With r2SCAN+rVV10, we obtain for a Hg dopant on a Ni site (Hg_Ni) in NiMn (P4/mmm) (1 in 18) (remark: doubtful: it includes the strain energy of another functional's geometry) a substitution energy of 2.2 eV.

Calculations on a neutral native Ag interstitial (Ag_i) in 2H-Ag (under -0.75% of biaxial strain in the (0001) plane, 36-atom cell) with DFT (PBE) (remark: doubtful) yield a density of states within about 0.4 eV of the Fermi energy of 0.298 states/eV per atom.

With DFT (PBEsol), we obtain for a (110)-oriented GeSiO4 surface (I41md) (8.6 Å film) a nearest-neighbor distance averaged over all atoms of 1.768 Å, a slab thickness d between the centres of the outermost atoms of 8.367 Å and a minimum atomic pair distance r_min of 1.704 Å.

Calculations on Ga2AlSb3 (P3m1) with SevenNet-0+D3(BJ) (machine-learned potential) yield a volume per atom of 29 Å³ per atom.

When MgZnO2 (alloy, P63mc) is measured, the band gap is 4.5 eV (film). With RPBE, we obtain for MgZnO2 (Pmn21) a calculated band gap E_g of 1.9 eV.

With DFT (PBEsol), we obtain for a (110)-oriented B2 RuTi surface (10.8 Å film) a nearest-neighbor distance averaged over all atoms of 2.586 Å, a slab thickness d between the centres of the outermost atoms of 8.655 Å and a minimum atomic pair distance r_min of 2.509 Å.

Calculations on O substituting for N (site 2 of 3) in HfTi4N5 (R-3m) (1 in 20) with DFT (PBEsol) yield a substitution energy of -1.5 eV.

When bulk InTe (tetragonal TlSe-type, I4/mcm) is measured, the band gap is 0.4 eV (77 K, scanning tunnelling spectroscopy). With HSEsol, we obtain for a (010)-oriented InTe surface (C2/m) (4.5 Å film) a calculated direct band gap of 1.453 eV.